r2SCAN gives PbCdF$_{4}$ [P4/mmm] (remark: doubtful: two programs disagree under PBEsol) a transverse wave speed c$_{T}$ in a polycrystalline solid of 1.943 km s⁻¹ and a Debye temperature derived from elastic moduli of 264.0 K.
HSE06 gives cadmium cyanamide (CdCN$_{2}$) [R-3m] an a of 3.578 angstrom, a lattice constant c of 14.53 angstrom, a D$_{calc}$ of 4.715 g/cm^3, an average nearest-neighbor distance of 1.516 angstrom, a shortest bond length from N to its first coordination sphere of 1.226 angstrom and a distance from nitrogen to the furthest atom in its first coordination sphere of 1.226 angstrom. As measured, it has a = 3.532, c = 14.555 Å (diffraction).
MS1 gives hcp Ar [P63/mmc] (at 1 GPa) a conduction-band effective mass of 0.56 m_0. As measured, Ar (solid, Fm-3m) at ambient pressure has an electron mass of 0.5 m_e (from Wannier series of Xe impurity, impurity exciton spectra).
MACE-MPA-0 (machine-learned potential) predicts that Mn2P [I4/mcm] has a volume of 10.9 A^3/atom. When Mn2P (P-62m) is measured, the volume is 12.26 Å³/atom (diffraction).
HSE06+D3 predicts that gold(III) chloride (AuCl$_{3}$) [P2$_{1}$/c] (-1.5% uniaxial strain along [100]) has an a of 6.608 angstrom, a b-axis lattice constant of 11.21 angstrom, a lattice constant c of 6.689 angstrom, a D$_{calc}$ of 4.465 g/cm^3, an average nearest-neighbor distance of 2.267 angstrom and a shortest bond length from Cl to its first coordination sphere of 2.241 angstrom. When AuCl3 (P21/c) is measured, a = 6.57, b = 11.04, c = 6.44 Å (X-ray cell quoted from Acta Cryst. 11, on the paper's own axes). When unstrained AuCl3 (P21/c) is measured, the density is 4.7 g/cm³.
HSE06 predicts that Cu3Ag [Pmmn] (on the lattice of Cu3In) has a density of states N(E) averaged over approximately E$_{F}$ ± 0.2 eV of 0.246 states/eV per atom.
WC predicts that Sr$_{2}$Zn$_{3}$Al [P-6m2] (+2% biaxial strain in the (11-20) plane) has a density of states N(E) averaged over approximately E$_{F}$ ± 0.2 eV of 0.647 states/eV per atom.
LDA predicts that Mn$_{3}$Pt [Pm-3n] (spins parallel) (remark: doubtful) has a volume of 11.5 A^3/atom. Experimentally, Mn3Pt (Pm-3m) has a volume of 14.08 Å³/atom (diffraction).
optB88-vdW gives Rb$_{2}$TeCl$_{4}$Br$_{2}$ [I4/mmm] a volume of 31.5 A^3/atom.
SG4 predicts that Li$_{5}$HF$_{4}$ [R-3m] (+1.5% biaxial strain in the (0001) plane) has a volume of 8.3 A^3/atom.
PBEsol+SOC predicts that CsCl-type NiMn (+2% uniaxial strain along [001], other dimensions held) has a density of states N(E) averaged over approximately E$_{F}$ ± 0.2 eV of 0.748 states/eV per atom, a maximum site-projected spin moment of 3.451 μB and a maximum absolute local orbital moment of 0.049 μB.
r2SCAN predicts that Ag$_{3}$AlF$_{8}$ [C222] (+2% uniaxial strain along [100]) has a density of states N(E) averaged over approximately E$_{F}$ ± 0.4 eV of 0.482 states/eV per atom, an elastic strain energy of 0.290 meV atom⁻¹ and a uniaxial stress σ (positive in tension) of 0.568 GPa.
PBEsol predicts that KPdAu$_{3}$C$_{6}$N$_{6}$ [P312] has a volume of 17.7 A^3/atom.
HSE03 gives RuCo$_{2}$NiGe$_{2}$ [P3m1] a computed energy gap of 0.00 eV.
HSE06+D3(BJ) gives TiMo$_{2}$TaS$_{8}$ [P-6m2] (+1.6% uniaxial strain along [1-100], other dimensions held) a density of states N(E) averaged over approximately E$_{F}$ ± 0.4 eV of 0.201 states/eV per atom.
optPBE-vdW predicts that Ni$_{3}$CoPt$_{4}$ [C2/m] has a density of states N(E) averaged over approximately E$_{F}$ ± 0.2 eV of 1.284 states/eV per atom, a near-E$_{F}$ spin polarization of -46.19 % and a maximum site-projected spin moment of 1.879 μB.
PBE0 gives aluminum selenide (Al$_{2}$Se$_{3}$) [Pna2$_{1}$] a computed energy gap of 2.54 eV. Measurements on Al2Se3 (α) find a band gap of 3.1 eV.
HSE06 predicts that ZnMoN2 [P63/mmc] has a computed energy gap of 0.99 eV.
PBEsol predicts that chromium gallium carbide MAX phase (-1% biaxial strain in the (0001) plane) has a volume of 10.6 A^3/atom.
PET-OMat-S (machine-learned potential) gives ScRh4Ga3 [Pmmm] (remark: without LO-TO splitting) a highest Γ-point phonon frequency of 267 cm^-1.
OFR2 gives TaMoSi$_{2}$C$_{4}$ [P3m1] (P3m1 order with 10% unlike pairs) a density of states N(E) averaged over approximately E$_{F}$ ± 0.4 eV of 0.373 states/eV per atom.
PBEsol gives Fe$_{5}$CoRh$_{2}$ [I4/mmm] a density of states N(E) averaged over approximately E$_{F}$ ± 0.4 eV of 0.814 states/eV per atom, a near-E$_{F}$ spin polarization of -47.85 % and a maximum site-projected spin moment of 2.932 μB.
TM gives AuGaSTe [R3m] a density of states N(E) averaged over approximately E$_{F}$ ± 0.2 eV of 0.223 states/eV per atom and a ⟨v$_{F}$⟩ of 3.549 10⁵ m/s.
r2SCAN predicts that Fe$_{12}$Co$_{3}$Ni [Pm-3m] has a density of states N(E) averaged over approximately E$_{F}$ ± 0.4 eV of 0.443 states/eV per atom, a near-E$_{F}$ spin polarization of -39.09 % and a maximum site-projected spin moment of 2.917 μB.